Computed values

Within r2SCAN, Zr5Pb3Te in P63/mcm is found to have a volume of 23.3 Å³ per atom.

Sc7Zr2 in Cmcm was studied in r2SCAN, where its volume equals 24.4 Å³ per atom.

dicopper antimonide in C2/m was studied in r2SCAN+rVV10, where its volume equals 16.8 Å³ per atom. Experimentally, Cu2Sb (P4/nmm) has a volume of 16.28 Å³/atom (diffraction).

Within r2SCAN, SrAu5Al3 in Cmcm is found to have a volume of 20.2 Å³ per atom.